* cubic Ba₂NiMoSe₆ [Fm-3m], at 6 GPa: DFT (PBE) (remark: doubtful) net spin moment 0.1 μB per atom
* MnRuAs [P-62m], at 3 GPa: DFT (LDA) net spin moment 1.2 μB per atom [experiment: MnRuAs (P-62m) at ambient pressure: net moment 1.32 μB/atom (from the saturation magnetisation)]
* spinel ZnNi₂O₄: vdW-DF2 net spin moment 0.3 μB per atom
* LiFePO4 [R-3], +1.5% biaxial strain in the (0001) plane: LDA+U (remark: not the ground state) net spin moment 0.0 μB per atom [experiment: unstrained LiFePO4 (orthorhombic olivine, Pnma): saturation moment per atom 0.6286 μB (single crystal, in a saturating field, 5 K, pulsed-field magnetization)]
* trigonal Mn₃Al₂Ge₄O₁₄ [P321]: DFT (r2SCAN) net spin moment 0.2 μB per atom
* monoclinic TaVS₅ [Pm], at 0.5 GPa: DFT (LDA) net spin moment 0.0 μB per atom
* CaMn3Pt4O12 [Immm]: PBE+U net spin moment 0.2 μB per atom
* Mn2PtPd [Pmmm], +3.6% uniaxial strain along [100]: DFT (PBEsol) net spin moment 0.0 μB per atom